Computed values

Tc3C2 [P63/mmc]
functional: DFT (r2SCAN)
bulk modulus B0: 372 GPa

rhombohedral yttrium(III) telluride [R-3m]
functional: r²SCAN+D4
calculated Eg (direct): 2.00 eV

orthorhombic RaLu2Se4 [Pnma]
functional: hybrid DFT (HSE06)
calculated E_gap: 2.24 eV

DyScS3 [Pnma]
functional: hybrid DFT (HSE06)
remark: 4f levels left out
calculated Eg (direct): 2.93 eV

tetragonal Pd2Cu3Hg2 (001) [I4mm], alt. termination
functional: DFT (r2SCAN)
surface energy γ: 1.03 J m-2

trigonal CsLi5Nb6O12 (0001) [P-3]
functional: DFT (r2SCAN)
surface energy γ: 0.26 J m-2

monoclinic zinc antimony nitride [C2/m]
functional: DD-r²SCANH with spin-orbit coupling
calculated E_gap: 2.08 eV
observed: Zn2SbN3 (alloy, P63mc): band gap = 1.55 eV (film, 4.25 K, near-band-edge photoluminescence)

LiLa7Ta7IO32 [P1]
functional: r²SCANh
formation energy: -3.18 eV/atom

LiMg2InTe4 [Pmn21]
functional: r²SCAN+rVV10
net magnetization: 0.00 Bohr magnetons per atom

hexagonal LiNiSn [P6_3/mmc]
functional: r²SCAN+rVV10
calculated E_gap: 0.00 eV

trigonal HgMo2Te4 [P-3m1]
functional: r²SCAN+rVV10
formation energy: -0.24 eV/atom

tetragonal KZr2N3 [I4/mmm]
functional: DFT (r2SCAN)
shear modulus G: 58 GPa
E-modulus: 154 GPa

triclinic barium bismuthate [P-1]
functional: DFT (PBEsol)
density: 7.80 g/cm^3
ΔE vs. competing phases: 48 meV/atom
observed: BaBiO3 (orthorhombic): density = 7.88 g/cm³

triclinic Li7AlNb2O10 (-212) [P1]
functional: DFT (r2SCAN)
surface energy γ: 0.88 J m-2

cubic Cu3In5Sb2S6 (110) [I-43m]
functional: DFT (r2SCAN)
remark: may be polar
surface energy γ: 0.46 J m-2

triclinic ordered LiSr2Mg0.5Zn1.5GaN4 [P1]
functional: hybrid DFT (HSE06)
calculated E_gap: 2.45 eV

rhombohedral ordered In1.5Al0.5O3 (01-15) [R3]
functional: DFT (r2SCAN)
remark: may be polar
surface energy γ: 1.57 J m-2

trigonal MgNi8Pt19Ag6Au2 [P-3m1]
functional: DFT (r2SCAN)
remark: the magnetic order is undecided
net magnetization: 0.00 Bohr magnetons per atom

orthorhombic Nb2Fe2CoSi (101) [Cmcm]
functional: DFT (r2SCAN)
surface energy γ: 2.61 J m-2

triclinic Cs2La4Y2Ge5Se7 [P1]
functional: DFT (PBEsol)
net magnetization: 0.00 Bohr magnetons per atom

tetragonal Ag2CuPS4 [I-42m]
functional: the study of doping limits (r²SCAN, against HSE06's band edges)
EF − EV at the p-type doping limit: -0.69 eV
n-type doping limit (E_CBM − EF): 0.63 eV

tetragonal ordered Ba0.25Ca0.75CuN [P-42m]
functional: DFT (r2SCAN)
net magnetization: 0.00 Bohr magnetons per atom

cubic Eu3Al2Si3O12 [Ia-3d]
functional: DFT (r2SCAN)
remark: the magnetic order is undecided
largest site-resolved magnetic moment: 6.63 μ_B
μ0M: 1.09 T
E(lowest non-FM order) − E(FM): 1 meV per magnetic atom

orthorhombic Ti3Ir2O10 [Cmmm]
functional: DFT (r2SCAN)
density: 7.23 g/cm^3
ΔE vs. competing phases: 42 meV/atom
cohesive energy: 6.11 eV/atom
electronic density of states at the Fermi level N(EF): 0.20 per eV per atom